We ran WC+SOC on NaInS<sub>2</sub> [P-3m1] and found that its average electron effective mass is 0.18 mₑ.
We ran BEEF-vdW on La<sub>2</sub>Y<sub>2</sub>O [P4/mmm] and found that its DOS near E<sub>F</sub> (about ±0.4 eV) is 1.080 states/eV per atom and its maximum phonon frequency at Γ (simulation cell) is 338.6 1/cm.
When NbAu5 [Cmmm] (-0.8% uniaxial strain along [001]) is calculated with DFT (r2SCAN), the length of lattice vector a is 4.387 Å, the b lattice parameter is 12.13 Å, the length of lattice vector c is 3.974 Å, the ρ is 16.92 g/cc, the mean nearest-neighbor separation is 2.808 Å and the minimum first-shell distance around Au is 2.806 Å.
We ran r2SCAN+rVV10 on Al<sub>5</sub>NAs<sub>4</sub> [Imm2] and found that its cell volume per atom is 20 A^3/atom.
When MgScInGa [Pmmm] is calculated with AM05, the cell volume per atom is 20 A^3/atom.
When Ba3S2Se [P-3m1] is calculated with DFT (r2SCAN), the Debye temperature from elastic constants is 239.6 K.
When SrTiPt2Ga [I-4m2] (-0.5% biaxial strain in the (001) plane) is calculated with HISS, the cell volume per atom is 20 A^3/atom.
When PdPt<sub>3</sub>Ag [C2/c] is calculated with PET-OMat-S (machine-learned potential), the formation energy per atom is 0.0 eV atom⁻¹.
We ran PET-OMAD-S (machine-learned potential) on ordered PbGe<sub>0.5</sub>Sn<sub>0.5</sub> [Pmm2] and found that its B<sub>0</sub> is 37 GPa.
When BaAl<sub>2</sub>SiSe<sub>6</sub> [P1] (ε<sub>biax</sub> = +2.4% in the (010) plane) is calculated with hybrid DFT (HSE06), the computed E<sub>g</sub> (direct) is 3.507 eV, the strain-induced change in total energy is 4.785 meV atom⁻¹ and the average in-plane normal stress (+ tensile, − compressive) is 1.127 GPa.
When HfSi3O8 [C2/m] is calculated with HSE06+BSE, the binding energy of the first direct exciton is 0.651 eV and the RI at 589 nm (incl. excitons) is 1.909.
We ran DFT (r2SCAN) on FeGaSi [F-43m] (on the lattice of FeGaGe) and found that its computed bandgap energy is 0.0 eV.
We ran hybrid DFT (HSE06) on kesterite Cu2ZnSnSe4 [I-4] (+1% biaxial strain in the (100) plane, other dimensions held) and found that its computed bandgap energy is 0.9 eV. Experiment gives unstrained Cu2ZnSnSe4 (tetragonal, I-4) a band gap of 1.0 eV.
When Cd3HgTe4 [Amm2] is calculated with r2SCANh, the energy of mixing ΔE<sub>mix</sub> (reference states: CdTe and HgTe, both in space group P42/mnm) is 1.042 meV atom⁻¹.
We ran DFT (r2SCAN) on InGa2AlAs4 [P-42m] and found that its cell volume per atom is 24 A^3/atom.
We ran optB88-vdW on cubic antiperovskite Ba<sub>3</sub>SnO and found that its min. optical phonon freq. at Γ (imag. as negative) is 47.31 1/cm.
When PCl<sub>3</sub> [P6<sub>3</sub>] is calculated with rVV10 (remark: without LO-TO splitting), the highest Γ-point phonon frequency is 466 1/cm.
We ran PET-OMat-S (machine-learned potential) on Ca2Ga2Al2Se3S5 [P1] and found that its formation energy per atom is -1.2 eV atom⁻¹.
When AlBN2 [P-4m2] (-3% uniaxial strain along [100]) is calculated with SCAN+rVV10, the computed bandgap energy is 2.8 eV.
We ran DFT (r2SCAN) on Nb<sub>2</sub>CdC [P6<sub>3</sub>/mmc] and found that its phonon resistivity ρ<sub>ph</sub> perpendicular to c at room temperature is 55.11 uOhm cm, its phonon-limited resistivity along the c axis at room temperature is 42.87 uOhm cm, its electron-phonon coupling constant λ is 0.332 and its electronic MFP λ<sub>e</sub> (T = 300 K) is 5.936 nm.
We ran DFT (PBEsol) on CaAl<sub>2</sub>GaSi [I4mm] and found that its cell volume per atom is 19 A^3/atom.
When C4Nb7Mo [P3m1] is calculated with DFT (PBEsol), the cell volume per atom is 14 A^3/atom.
We ran DFT (LDA) on Mo<sub>3</sub>Bi [Pm-3n] (remark: doubtful) and found that its DOS near E<sub>F</sub> (about ±0.2 eV) is 0.786 states/eV per atom.
We ran SevenNet-0 (machine-learned potential) on L12 Ni<sub>3</sub>Fe [Pm-3m] (-1% uniaxial strain parallel to [110]) (remark: without LO-TO splitting) and found that its highest Γ-point phonon frequency is 296 1/cm.
When In<sub>4</sub>AlPSb<sub>4</sub> [R3m] is calculated with PET-OMAD-S (machine-learned potential), the cell volume per atom is 32 A^3/atom.
When Sr<sub>2</sub>ZnGa<sub>3</sub>Al<sub>4</sub> [P-4m2] is calculated with PET-OMAD-S (machine-learned potential), the cell volume per atom is 21 A^3/atom.
We ran PBEsol+DMFT on HfFe4Pd [F-43m] (+4.5% shear strain between [110] and [001]) and found that its largest paramagnetic-state d-shell local moment at long times is 1.598 μB, its max. instantaneous d moment is 2.277 μB and its quasiparticle mass enhancement factor m*/m<sub>b</sub> is 3.537.
We ran DFT (PBEsol) on SnZrF6 [R-3] and found that its cell volume per atom is 21 A^3/atom. When SnZrF6 (P2/c) is measured, the volume is 13.83 Å³/atom (295 K, diffraction).
When K<sub>2</sub>Ba<sub>2</sub>AsP [P-4m2] is calculated with PET-OMat-S (machine-learned potential), the c<sub>44</sub> is 6.64 GPa, the Poisson's ratio (Hill) is 0.320, the polycrystalline longitudinal sound velocity is 3.338 km s⁻¹, the polycrystalline transverse sound velocity is 1.719 km s⁻¹ and the Debye temperature from elastic constants is 168.7 K.
When Ga4PSb3 [R3m] is calculated with optB86b-vdW, the DOS near E<sub>F</sub> (about ±0.2 eV) is 0.045 states/eV per atom.
We ran HSE06+BSE on InAl<sub>2</sub>N<sub>3</sub> [P-3m1] and found that its RI at 589 nm (incl. excitons) is 2.511.
When Sr4SbCl5 [Immm] is calculated with BLYP, the formation energy per atom is -2.4 eV atom⁻¹.